monoclinic scandium gallium nitride Sc2GaN3 (space group #15) by DD-r2SCANH → theoretical bandgap 2.12 eV
rhombohedral GePt2SiTi2 (space group #160), -1.5% uniaxial strain along [0001] by r²SCAN → V/N 17.1 Å³/atom
trigonal BrI2Rb3 (space group #164) by r²SCAN (remark: without LO-TO splitting) → top zone-centre optical mode 99 cm⁻¹
Y3ZnGa3Ge2 (space group P-62m) by rSCAN → average DOS within approximately ±0.2 eV of the Fermi level 0.310 states/eV per atom
tetragonal Mg2PbSb4Si (space group #82), -1.6% biaxial strain in the (001) plane by DFT-LDA (remark: doubtful: the gap is so narrow that the bands may be crossed or inverted) → theoretical bandgap 0.13 eV
Sc2ZrIn (space group P4/mmm) by DFT-LDA → average DOS within approximately ±0.4 eV of the Fermi level 0.955 states/eV per atom
BaCu (space group P63/mmc) by DFT-LDA → V/N 31.8 Å³/atom
monoclinic zirconium titanium telluride ZrTiTe6 (space group #6) by r2SCAN+rVV10 → V/N 28.5 Å³/atom
monoclinic MgSSeTeZn2 (space group #5) by DFT-LDA → enthalpy of formation -0.75 eV per atom
hexagonal dinickel germanide (space group #189) by optB88-vdW → enthalpy of formation -0.26 eV per atom; vs expt.: Ni2Ge (Pnma): formation enthalpy = -26.3 kcal/mol, or -0.38 eV/atom (298 K)
SnPtS3Se (space group Cm) by HSE06+D3(BJ) → enthalpy of formation -0.53 eV per atom
tetragonal zirconium platinum gallium phosphide Zr2Pt2GaP (space group #122) by PET-OMat-S (machine-learned potential) (remark: without LO-TO splitting) → top zone-centre optical mode 256 cm⁻¹
trigonal magnesium zinc oxide MgZnO2 (space group #156) by GGA-PBEsol → V/N 11.8 Å³/atom
monoclinic strontium tin oxide Sr2Sn3O8 (space group #12) by B3LYP → θD from the mean sound velocity 389.8 K
Zn3SSe2 (space group P3m1) by r²SCAN → ρ 4.929 g/cc, average nearest-neighbor distance ⟨dNN⟩ 2.397 Å, unit-cell parameter a 3.936 Å, c-axis lattice parameter 19.39 Å, mean bond length between the Zn site and its 4 nearest neighbours 2.416 Å
CsClF6 (space group R-3) by PBEsol+D3(BJ) → enthalpy of formation -1.35 eV per atom
tetragonal Ta3ZrW2 intermetallic (space group #123), +1% uniaxial strain along [001] by GGA-PBEsol → average DOS within approximately ±0.2 eV of the Fermi level 0.961 states/eV per atom, strain energy 1.002 meV atom⁻¹, σ_uniaxial (tensile > 0) 2.032 GPa
tetragonal cadmium cobalt phosphide CdCo2P2 (space group #139), +1.5% biaxial strain in the (100) plane by optB88-vdW → average DOS within approximately ±0.2 eV of the Fermi level 0.707 states/eV per atom, strain energy 3.983 meV atom⁻¹, average in-plane stress (tensile positive) 3.051 GPa
rhombohedral C4Cd3N8Sr (space group #166) by PET-OMAD-S (machine-learned potential) → single-crystal elastic constant C44 13.53 GPa, frequency of the highest optical mode at Γ in the computed cell 2037 cm⁻¹, formation energy referenced to the R-3m phases of CdCN2 and SrCN2 11.33 meV atom⁻¹, Voigt-Reuss-Hill Poisson ratio ν_VRH 0.372, aggregate compressional wave velocity VP 5.094 km/s, transverse elastic wave velocity in the polycrystal 2.301 km/s
orthorhombic indium gallium oxide InGaO3 (space group #36), +1.5% uniaxial strain along [100], other dimensions held by r2SCAN+D3(BJ) → lowest zone-center optical phonon frequency (negative if imaginary) 73.99 cm⁻¹
trigonal BaMgPd2Zn2 intermetallic (space group #164) by AM05 → enthalpy of formation -0.46 eV per atom
orthorhombic chromium niobium carbide CrNbC2 (space group #25) by r²SCAN → theoretical bandgap 0.00 eV
cubic scandium oxyfluoride (space group #216) by GGA-PBEsol → V/N 10.6 Å³/atom; vs expt.: ScOF (P21/c): volume = 11.46 Å³/atom (diffraction)
rhombohedral C5Ge2Sn (space group #160) by r²SCAN → enthalpy of formation 1.00 eV per atom
tetragonal gold arsenide AuAs (space group #139), on the lattice of AuSb by GGA-PBEsol → average DOS within approximately ±0.2 eV of the Fermi level 0.540 states/eV per atom, average vF 8.087 10⁵ m/s, direction-averaged Drude plasma frequency 7.067 eV, intraband plasma energy for polarisation parallel to the basal plane 7.917 eV, c-axis unscreened plasma energy 4.947 eV, (ρλ)_avg over directions 9.495 10⁻¹⁶ Ω m²
tetragonal TaCo2Ni intermetallic (space group #123), on the lattice of TaRh2Ni by r²SCAN (remark: without LO-TO splitting) → top zone-centre optical mode 197 cm⁻¹
orthorhombic SSe2TeZn4 (space group #25) by GGA-PBEsol (remark: doubtful) → hole eff. mass (directional harmonic avg.) 0.431 mₑ
Sr2ZrPbO6 (space group Pm) by DFT-LDA → hole eff. mass (directional harmonic avg.) 2.585 mₑ
hexagonal dihafnium silicide (space group #194) by r²SCAN → unit-cell parameter a 4.719 Å, c-axis lattice parameter 5.660 Å, ρ 11.71 g/cc, average nearest-neighbor distance ⟨dNN⟩ 2.760 Å; vs expt.: Hf2Si (tetragonal, I4/mcm): density = 11.7 g/cm³ (calculated from lattice constants)
rhombohedral MnFe2Pt intermetallic (space group #166) by GGA-PBEsol (remark: not the ground state) → bulk modulus 179 GPa
trigonal Cl2HK3 (space group #164), -0.75% uniaxial strain along [11-20] by r²SCAN → lowest zone-center optical phonon frequency (negative if imaginary) 68.01 cm⁻¹, average ε∞ 2.344, directionally averaged long-wavelength refractive index 1.531
Ge3C (space group R3m) by GFN1-xTB (tight binding) → θD from the mean sound velocity 300.3 K